Formula; Symmetry; Case; Method; Volume per atom [Å³ per atom]; experimental value
VCuPd2; P4/mmm; -; SevenNet-0 (machine-learned potential); 14.0; -
CuPt-ordered InAlP2; R3m; at 1 GPa; r²SCAN; 22.7; -
MgZnSeS; P1, #1; -; r²SCAN; 22.2; -
Cd5Se3Te2; R3m, #160; -; PET-OMAD-S (machine-learned potential); 30.5; -
RhAg5; P4/mmm, #123; -; HSEsol; 16.3; -
LaRhP; P6_3/mmc, #194; -; r²SCAN; 20.6; -
Na3Sr3AsSb2; P-62m; -; r2SCAN+SOC; 30.4; -
silicon phosphide; P-3m1, #164; -; rev-vdW-DF2; 20.6; SiP (Cmc21): volume 20.64 Å³/atom (293 K, diffraction)
chalcopyrite zinc tin nitride; I-42d, #122; +0.5% biaxial strain in the (001) plane; HSE; 13.5; -
CuSn2Sb; R3m, #160; -; r²SCAN; 24.3; -
AgCu5; P4/mmm, #123; +0.75% uniaxial strain along [110]; PET-OMAD-S (machine-learned potential); 12.3; -
Cd2HgZnS4; Pmm2; -; r²SCAN; 23.9; -
Ag3Ga; Pm-3m; +0.8% biaxial strain in the (111) plane; r²SCAN; 17.1; -
Ba2CrO4; I4/mmm, #139; -; SevenNet-l3i5 (machine-learned potential); 15.7; Ba2CrO4 (Pna21): volume 16.76 Å³/atom (diffraction)
Ti3C2N; P-3m1, #164; -; r²SCAN; 9.9; -
CuAgHgSnSe2Te2; C2, #5; +0.8% biaxial strain in the (010) plane; GGA-PBEsol; 28.4; -
YRu2GeP; I4mm, #107; -; HSE; 16.4; -
Ga3AlB3N7; R3m, #160; at 8 GPa; GGA-PBEsol; 8.6; -
CsRbAu2Cl2F4; Cm; -; GGA-PBEsol; 25.7; -
iron monoaluminide; Imma, #74; at 2 GPa; GGA-PBEsol; 12.0; FeAl (Pm-3m) at ambient pressure: volume 12.32 Å³/atom (diffraction)
RaHfO3; Pm-3m, #221; -; DFT-LDA; 14.4; -
PtIr2; P-3m1; -; HISS+SOC; 14.2; -
MgLa2HfO6; R3, #146; -; mBEEF; 13.0; -
aluminum antimonide; P4_2/mnm, #136; -0.5% uniaxial strain along [110]; LC-ωPBE; 29.4; unstrained AlSb (F-43m): volume 28.86 Å³/atom (diffraction)
BaLi2HfSe3S; Cm, #8; -; BEEF-vdW; 27.1; -
TiMoSiC3; P3m1, #156; -; PET-OMat-S (machine-learned potential); 12.2; -
tantalum digermanide; P4/nmm, #129; -; r2SCAN+SOC; 16.9; TaGe2 (P6222): volume 15.79 Å³/atom (diffraction)
MgCd2ZnSSe3; Pm, #6; -; HSE; 25.9; -
V2In; I4/mmm, #139; +1.5% uniaxial strain along [001]; GGA-PBEsol; 15.7; -
Nb4Co4Ga2BiSb; I-4, #82; -; vdW-DF2; 18.2; -
AlGa3AsSb3; Pmm2, #25; -; PET-MAD-S 1.6 (machine-learned potential); 27.3; -
Pt2Ge2TeS; P2_1, #4; at 20 GPa; PET-OMAD-S (machine-learned potential); 16.7; -